Calculated properties

Formula; Space group; System; Method; Remark; Result; experiment
ordered Ge0.5Si0.5O2(001); P2_1; 7.0 Å film; HSE06@PBE; -; IP 9.49 eV; -
TiIrO4; Cmmm; -; DFT (LDA); -; "unit-cell edge length a 6.352 Å; unit-cell edge length b 6.383 Å; unit-cell edge length c 3.037 Å; density 8.202 g/cm³; average distance from each atom to its closest neighbor 1.951 Å; shortest interatomic distance 1.949 Å"; -
rutile (TiO2); -; (100)-oriented surface, 4.6 Å film; WC; -; IP 7.99 eV; TiO2 (P42/mnm): ionisation energy = 8 eV ((110) face)
Al6P2As3Sb; Cm; -; B3LYP; -; calculated band-gap energy 2.19 eV; -
Li6MnCl8; Fm-3m; -; RPBE; -; net spin moment 0.33 Bohr magnetons per atom; -
WCoB(001); Pnma; 9.8 Å film; DFT-PBEsol; -; surface energy per unit area 4.35 J/m²; -
CaCuP; P6_3/mmc; neutral point defect V(P), 24-atom cell, from the pure elements; PET-MAD-S 1.6 (machine-learned potential); -; formation energy 4.08 eV; -
Ni6As2P; P-6; -; MACE-MPA-0 (machine-learned potential); -; V/N 12.2 Å3/atom; -
B2 IrGa; -; -; DFT (LDA); -; V/N 13.6 Å3/atom; volume = 13.55 Å³/atom (diffraction)
Y2O3; -; thin (100)-oriented layer, about 11 Å thick, with S for the outermost O; DFT-PBEsol; -; IP 5.39 eV; -
Cd3Hg3S3TeSe2(10-10); P31m; 6.4 Å film; DFT-PBEsol; -; surface energy per unit area 0.25 J/m²; -
Sn2Ge3SiN8; C2; neutral point defect V(Ge) (site 1 of 2), 28-atom cell; DFT-PBE; -; "average outward displacement of the defect's nearest neighbors 0.029 Å; largest atomic shift in the host crystal 0.287 Å"; -
beta-GaN; -; neutral point defect V(N), 32-atom cell, N-rich; r2SCAN+D4; doubtful: it includes the strain energy of another functional's geometry; formation energy 4.57 eV; -
C; Fd-3m; -; revPBE; -; calculated band-gap energy 4.09 eV; band gap = 5.47 eV (diamond II)
FeCoPtNi; P4mm; -; DFT (LDA); -; Debye temperature ΘD from the average sound velocity 440.2 K; -
Pt5AgCu3Al3; P2/m; point defect Au(Pt) (next to 2 Ag, 4 Al, 4 Cu and 2 Pt), 20% Au; DFT-PBEsol; -; average DOS within approximately ±0.4 eV of the Fermi level 0.281 states/eV per atom; -
InGaSeTe; -; sheet; BLYP; doubtful; electron affinity (EA) 4.19 eV; -
Cd2TeSe; P-4m2; -; MACE-MPA-0 (machine-learned potential); -; "Hill shear modulus 12.67 GPa; Young's modulus (Voigt–Reuss–Hill average) 34.02 GPa; formation energy referenced to the F-43m phases of CdTe and CdSe 16.59 meV atom⁻¹; νH 0.343; isotropic aggregate VP 3.138 km/s; transverse wave speed cT in a polycrystalline solid 1.536 km/s"; -
Zr2CSn MAX phase; -; neutral point defect V(C), 32-atom cell; DFT-r2SCAN; -; "average outward displacement of the defect's nearest neighbors 0.076 Å; largest atomic shift in the host crystal 0.077 Å"; -
ThCr2Si2-type BaRu2As2(101); -; 3.9 Å film; PET-MAD-S 1.6 (machine-learned potential); -; surface energy per unit area 1.37 J/m²; -
argutite (GeO2); -; -; PBE+D3(BJ); doubtful: it includes the strain energy of another functional's geometry; formation energy from the elements -1.70 eV per atom; formation enthalpy = -580 kJ/mol, or -2 eV/atom (tetragonal, 298 K)
ordered PtGe0.5Si0.5; -; thin (010)-oriented layer, about 12 Å thick (on the ordered crystal's own axes), with Sn for the outermost Ge; DFT-PBE; -; work function 4.40 eV; -
zinc-blende Si0.5Ge0.5; F-43m; -; DFT (LDA); -; V/N 20.8 Å3/atom; -
MoSeTe; P6_3mc; -; DFT-HSE06; -; calculated smallest direct gap 1.821 eV; -